DFT results

Calculations on AgBS2 (C2/c, No. 15) (biaxially strained by -3% in the (001) plane) with DFT-LDA (remark: without LO-TO splitting) yield a highest optical phonon frequency at Γ of 826 cm^-1.
Calculations on MgCdHg4Te6 (P3m1, No. 156) (biaxially strained by +1% in the (0001) plane) with GGA-PBEsol (remark: without LO-TO splitting) yield a highest optical phonon frequency at Γ of 250 cm^-1.
With r²SCAN, we obtain for copper monosulfide (P63mc, No. 186) (biaxially strained by +2.4% in the (0001) plane, cell otherwise fixed) (remark: without LO-TO splitting) a highest optical phonon frequency at Γ of 306 cm^-1. Experimentally, CuS (P63/mmc) has a highest zone-centre phonon of 475 cm⁻¹ (film, Raman spectroscopy).
With GGA-PBEsol, we obtain for CaMg2NP (P4/mmm, No. 123) (remark: without LO-TO splitting) a highest optical phonon frequency at Γ of 557 cm^-1.